compound	symmetry	case	theory	result	observed
Sr2Mg9Gd2Au7	P-4m2	-	PBE+U	magnetic moment 0.79 μB per atom	-
PtZnSeTe	P4/mmm	+2.4% uniaxial strain along [110]	r²SCAN	D(E) averaged from about 0.2 eV below to about 0.2 eV above E_F 0.289 states/eV per atom; average Fermi velocity 10.90 10⁵ m/s; E(ε) − E(0) 5.996 meV/atom; uniaxial tensile stress (negative in compression) 3.818 GPa	-
ScAlO3	R3c	-1.2% uniaxial strain along [0001]	GGA-PBEsol	avg. transverse strain ε_T 0.215 %	-
MnCoP	P-62m	-	GGA-PBE	volume per atom 11.3 Å^3/atom	MnCoP (Pnma): volume = 11.64 Å³/atom (diffraction)
Sn5GeSi10	P2	-	HSE	theoretical band gap 0.48 eV	-
Mg5ZnO6	Cmmm	-	GGA-PBE	theoretical band gap 2.86 eV	-
Nb5Cr4Ni4Ge	I4/mcm	-	GGA-PBE	largest single-site spin moment (m_max) 0.000 μ_B	-
InGa4YN6	Cm	-	PET-OMAD-S (machine-learned potential)	Hill-averaged shear modulus G_H 63.28 GPa; VRH-averaged elastic modulus E 166.7 GPa; polycrystalline Poisson's ratio ν (Hill average) 0.317; longitudinal sound velocity v_l (polycrystalline) 6.254 km s⁻¹; transverse acoustic velocity v_T in polycrystalline form 3.237 km s⁻¹; elastic Debye temperature θ_D 459.0 K	-